When InEu₃ [No. 194] is calculated with r²SCAN+rVV10, the G is 16 GPa and the E is 39 GPa.

We ran DFT-r2SCAN on AgGe₂Si₂₁O₄₈ [No. 1] and found that its calculated E_gap is 0.99 eV.

When Hg₃MgSe₄ [No. 215] is calculated with r²SCAN+rVV10, the volume per atom is 28.2 A^3/atom.

When HfSiSe [No. 129] is calculated with DFT-r2SCAN, the volume per atom is 19.3 A^3/atom. Experimentally, it has a volume of 18.27 Å³/atom (diffraction).

We ran r²SCAN+rVV10 on Sn₈Zn₄Cd₃RuSb₁₆ [No. 82] and found that its heat of formation is -0.02 eV per atom.

When Na₂Ni₂C₁₂O₁₂·2H₂O [No. 14] is calculated with DFT-r2SCAN, the heat of formation is -0.99 eV per atom.

We ran LDA against the same mixture relaxed again on TaCaN₂ [No. 166] (compare: mixture) and found that its energy above the competing phase assemblage in the local-density approximation is -81 meV per atom.

When Au₁₆Pd₄₀Ta₈N [No. 99] (without spin polarization) is calculated with DFT-r2SCAN, the heat of formation is -0.28 eV per atom.

We ran r²SCAN, against HSE06's band edges on a B-for-C substitution (B_C) in 8H-SiC and found that its donor ionization energy ΔE_D from the conduction band edge is 2.28 eV, its deepest defect level measured from the nearest band edge is 0.90 eV and its dopant acceptor ionization energy E_A − E_V is 0.90 eV.

We ran DFT-r2SCAN on Lu2Mo3O12 [Pbcn] and found that its heat of formation is -2.70 eV per atom.

We ran DFT-r2SCAN on orthorhombic MgGeN₂(010) surface [No. 33] and found that its semi-local DFT electron affinity (EA) is 2.61 eV and its semi-local DFT ionization potential (IP) is 5.93 eV.

We ran r²SCAN+U on GdFe₃B₄O₁₂ [No. 152] and found that its Li insertion capacity is 93 mAh/g.